Computed values

Ge8SiC7 (No. 156), at 1 GPa by GFN1-xTB (tight binding) => theoretical electronic band gap 0.00 eV
Au2Nb3 (No. 139) by r2SCAN meta-GGA => E_form -0.20 eV/atom
HgN6 (No. 14), +1.5% biaxial strain in the (100) plane, other dimensions held by rev-vdW-DF2 => mean nearest-neighbor separation 1.308 angstrom, smallest first-neighbour distance of nitrogen 1.153 angstrom, distance from N to its farthest first-shell neighbor 1.231 angstrom
La2Mg2Sb2P (No. 139) by DFT (PBEsol) (remark: without LO-TO splitting) => highest optical phonon frequency at Γ 532 cm-1
Al3Rh2Fe (No. 123) by MACE-MPA-0 (machine-learned potential) => G_Hill 117.0 GPa, Hill Young's modulus EH 292.0 GPa, elastic constant C11 323.1 GPa, elastic constant C12 119.3 GPa, elastic constant C13 127.3 GPa, elastic constant C33 344.9 GPa
Rh5Pd3W (No. 44) by optB88-vdW => mean density of states in a window of roughly ±0.2 eV centred on EF 1.013 states/eV per atom
W2TaS6 (No. 8), -1.6% uniaxial strain along [010] by r2SCAN+D3(BJ) => lattice parameter a 12.31 angstrom, lattice parameter b 3.178 angstrom, lattice constant c 9.631 angstrom, theoretical density 7.553 g/cm³, mean nearest-neighbor separation 2.410 angstrom, smallest first-neighbour distance of tantalum 2.428 angstrom
tetragonal U3Si, +1.2% biaxial strain in the (100) plane by GAM => mean density of states in a window of roughly ±0.2 eV centred on EF 2.574 states/eV per atom
PdY8 (No. 189) by SevenNet-l3i5 (machine-learned potential) (remark: without LO-TO splitting) => highest optical phonon frequency at Γ 126 cm-1
Au4PtCr3 (No. 10), +2.4% uniaxial strain along [100], other dimensions held by HSE06 hybrid DFT => theoretical electronic band gap 0.00 eV
Sc3Mg5 (No. 139) by HSE06 hybrid DFT => cell volume per atom 23.0 A^3/atom
RhCo3Pt2 (No. 25) by WC => net magnetization 1.15 Bohr magnetons per atom
Nb3B4 (No. 71), +1% biaxial strain in the (100) plane by HSE06 hybrid DFT => theoretical electronic band gap 0.00 eV; vs lab value: unstrained Nb3B4 (Immm): band gap 0 eV (metallic, no gap)
CuCo2 (No. 140) by MACE-MPA-0 (machine-learned potential) => cell volume per atom 12.0 A^3/atom
In2CaSr2As4 (No. 12) by DFT (PBEsol) => E_form -0.80 eV/atom
TaP (No. 109), +0.8% uniaxial strain along [110] by r2SCAN meta-GGA => theoretical electronic band gap 0.00 eV; vs lab value: unstrained TaP (I41md): band gap 0 eV (metallic, no gap)